BaZn(CO₃)₂ (space group #166); r²SCAN; V/N: 12.2 Å^3/atom
Li₄LaGe₂ (space group #166); r²SCAN; V/N: 19.6 Å^3/atom
LaYbAs (space group #129); r2SCAN+rVV10; V/N: 26.8 Å^3/atom
YbAuGe (space group P63/mmc); GGA-PBE; V/N: 21.5 Å^3/atom; vs expt.: YbAuGe (Pnma): volume = 20.48 Å³/atom (diffraction)
SrB₂O₄ (space group #5); GGA-PBE; V/N: 12.7 Å^3/atom; vs expt.: SrB2O4 (Pbcn): volume = 12.26 Å³/atom (293 K, diffraction)
BaCd(CO₃)₂ (space group #11); r²SCAN; V/N: 13.0 Å^3/atom
Ce₃Ta₂N₆ (space group #139); r²SCAN; V/N: 14.5 Å^3/atom
SrCa2Cl6 (space group C2/c); r2SCAN+rVV10; V/N: 25.8 Å^3/atom